NaBiTe$_2$ (R-3m) | HSE12 | calculated direct band gap 2.100 eV
SrZnO$_2$ (Pnma), under 8 GPa pressure | DD-r2SCANH | calculated direct band gap 5.222 eV [experiment: SrZnO2 (Pnma): band gap 3.95 eV (nanostructure, optical absorption edge)]